formula & symmetry & system & measured & theory & remark & result \\
\hline
hexagonal tungsten titanium selenide (WTiSe4) & No. 187 & - & - & GFN1-xTB (tight binding) & doubtful: it relaxed to a cell whose proportions differ from the given one's by over 8% & density of states within about 0.4 eV of the Fermi level 0.512 states/eV per atom \\
AgAl4 & C2/m & - & - & LDA & - & density of states within about 0.2 eV of the Fermi level 0.347 states/eV per atom \\
rhombohedral scandium aluminum oxide (ScAlO3) & No. 161 & neutral O vacancy, 70-atom supercell & - & r2SCAN+D3(BJ)-ATM & - & computed widest gap near the Fermi level 2.910 eV; computed gap between filled and empty levels 2.217 eV \\
cubic Si4Sn3Ge & No. 215 & - & - & r²SCAN & - & volume 25.7 Å³ per atom \\
wurtzite CdS & No. 186 & As substituting for S, 1/18 substitution & - & GGA-PBE & - & net spin moment of the cell 1 μB; largest spin moment on one atom 0.242 μB \\
tetragonal Mg3SeTe2 & No. 119 & neutral Mg vacancy (next to 4 Te), 30-atom supercell & - & LAK & - & net spin moment of the cell 2 μB; largest spin moment on one atom 0.241 μB \\
cubic Mn & No. 225 & neutral Mn self-interstitial, 27-atom supercell & - & GGA-PBE & doubtful & largest shift of a host atom 0.400 Å \\
rutile TiO2 (110) surface & No. 136 & 6.6 Å thick layer & ionisation energy = 8 eV ((110) face) & GGA-PBE & - & ionization energy 7.46 eV \\
YPO4 & - & slab cut parallel to the (100) plane, approx. thickness 10 Å, Se instead of the outermost O & - & LDA & - & ionization energy 4.59 eV \\
monoclinic W2MoGeSi5 & No. 8 & - & - & GGA-PBEsol & - & formation energy -0.42 eV per atom \\
trigonal InAlAsSb (11-20) surface & No. 156 & 6.4 Å thick layer & - & GGA-PBE & - & electron affinity 4.36 eV \\
2H-WS2 & P63/mmc & V substituting for W, under +4.5% of biaxial strain in the (0001) plane, 1 in 8 & - & optB88-vdW & doubtful: it includes the strain energy of another functional's geometry & substitution energy -0.33 eV \\
monoclinic cesium gallium selenide (CsGaSe3) & No. 14 & (010)-oriented surface, 12.8 Å thick layer & - & PBE0@PBE & - & electron affinity 1.75 eV \\
hexagonal molybdenum tungsten sulfide (MoWS4) & No. 187 & Cl substituting for S (next to 3 W), 1/16 substitution & undoped MoWS4 (alloy, P63/mmc): band gap = 1.4 eV (photoluminescence at ambient conditions) & LDA & - & computed widest gap near the Fermi level 0.527 eV; computed gap between filled and empty levels 0.000 eV \\
trigonal nickel gallium sulfide (NiGa2S4) & No. 164 & 2D form, 2-layer & - & rev-vdW-DF2 & doubtful: the smearing may have much effect on the result & magnetic moment 0.26 μB per atom \\
orthorhombic Li2CdGeO4 & No. 20 & - & Li2CdGeO4 (Pmn21): volume = 11.65 Å³/atom (diffraction) & PBE+D3 & - & volume 12.8 Å³ per atom \\